Measurements on CoPd (alloy, Fm-3m) find a saturation moment per atom of 1.165 μB (magnetic induction). Within DFT (LDA), CoPd (P-6m2, no. 187) is found to have a net magnetic moment μ of 1.09 μ_B/atom.

Within mBJ, ordered Hf0.5Ti0.5I4 (P2, no. 3) is found to have a theoretical lowest direct band-gap energy E_dir of 1.498 eV.

AgBaF7Mn2 (Imma, no. 74) was studied in PBE+U, where its net magnetic moment μ equals 0.00 μ_B/atom.

In experiments on Na2La2Ti3O10 (I4/mmm) at ambient pressure, the band gap is 3.5 eV (powder). Na2La2Ti3O10 (I4/mmm) (at 2 GPa) was studied in DFT (r2SCAN), where its theoretical band gap E_g equals 2.54 eV.

Within DFT (r2SCAN), MnNa2NiO3 (P212121, no. 19) is found to have a highest spin moment of any atom of 4.330 Bohr magnetons.

InPtSn (P-4m2, no. 115) was studied in DFT-PBEsol, where its electronic density of states near the Fermi level (within about 0.4 eV) equals 0.332 states/eV per atom and its total energy with respect to the Pmmn-ordered phase equals 0.425 meV per atom.

Experiment gives AlN (P63mc) a volume of 10.43 Å³/atom (diffraction). Within DFT (LDA), AlN (P63/mmc, no. 194) is found to have an average volume per atom of 8.3 Å³/atom.

Within DFT-PBEsol, AgBaGeLiSe4 (I-4, no. 82) (+1% uniaxial strain along [001]) (remark: doubtful) is found to have an average high-frequency dielectric constant of 7.156 and a directionally averaged long-wavelength refractive index of 2.675.